Formula & Space group & Case & Method & Remark & Volume [Å³ per atom] & lab value \\
\hline
MoRu$_2$ & C2/m & under uniaxial strain of +1% in the [100] direction & AM05 & - & 14.0 & - \\
BaCuTeO$_6$ & P$\bar{3}$1c & - & r2SCAN meta-GGA & - & 14.7 & - \\
Cd$_3$Y$_3$RhCuZn & P$\bar{6}$2c & - & r2SCAN meta-GGA & - & 21.1 & - \\
ordered Sc$_2$P$_{0.5}$As$_{0.5}$Bi & P2/m & under biaxial strain of -1% in the (010) plane & OFR2 & - & 22.3 & - \\
Hf$_2$Mn$_3$Ir & R$\bar{3}$m & uud state & DFT-LDA & doubtful & 13.9 & - \\
ZrCu$_2$Pb & P6$_3$/mmc & - & OFR2 & - & 17.3 & - \\
Mg6MnAs2 & P-62m & -0.75% uniaxial strain along [0001] & TM & - & 19.4 & - \\
Au & Im$\bar{3}$m & - & SCAN+rVV10 & - & 16.9 & Au (Fm-3m): volume = 16.96 Å³/atom (diffraction) \\
Ti$_4$GaC$_3$ MAX phase & - & under biaxial strain of +1% in the (0001) plane & PET-OMAD-S (machine-learned potential) & - & 11.8 & - \\
Mn$_3$Pb & P6$_3$/mmc & at a pressure of 2 GPa & SevenNet-l3i5 (machine-learned potential) & - & 14.7 & - \\
ZrPtNi$_3$Pd & Cm & ordered, space group Cm, 33% unlike pairs & PET-OMat-S (machine-learned potential) & - & 13.9 & - \\
Ga8P7Sb & I-42m & +1.6% biaxial strain in the (001) plane & r2SCAN meta-GGA & - & 21.5 & - \\
RbScGaF$_7$ & Amm2 & under uniaxial strain of +2.4% in the [001] direction & HSE06 hybrid DFT & - & 13.9 & - \\
Nb$_2$Co$_2$In & P4/mbm & - & r2SCAN meta-GGA & - & 15.2 & - \\
Ru$_2$AgSn$_4$ & R$\bar{3}$m & - & r2SCAN meta-GGA & - & 21.4 & - \\
C6H16ClIN2Zn & C2/c & at 3 GPa & r²SCAN+D4 & - & 9.0 & C6H16ClIN2Zn (C2/c) at ambient pressure: volume = 10.90 Å³/atom (100 K, diffraction) \\
ordered CdS$_{0.25}$Se$_{0.25}$Te$_{0.5}$ & Amm2 & - & Stillinger-Weber (force field) & - & 29.9 & - \\
VMoS$_2$Te$_2$ & R3m & - & r²SCAN+D3(BJ) & - & 21.5 & - \\
C$_5$H$_6$N$_2$O$_5$ & P$\bar{1}$ & under biaxial strain of -2.4% in the (001) plane & rVV10 & - & 8.9 & unstrained C5H6N2O5 (P-1): volume = 9.51 Å³/atom (298 K, diffraction) \\
CrPt & P4/mmm & -3% uniaxial strain along [001] & PET-OMat-S (machine-learned potential) & - & 13.4 & - \\
C26H26S2 & P-1 & - & rVV10 & - & 9.1 & volume = 9.44 Å³/atom (120 K, diffraction) \\
Y4Al3N7 & R3m & - & r2SCAN meta-GGA & - & 11.9 & - \\
NiIrCu$_6$ & P4/mmm & - & DFT (PBEsol) & - & 11.6 & - \\
La$_2$Mo$_2$C$_3$ & C2/m & - & r2SCAN meta-GGA & - & 17.4 & - \\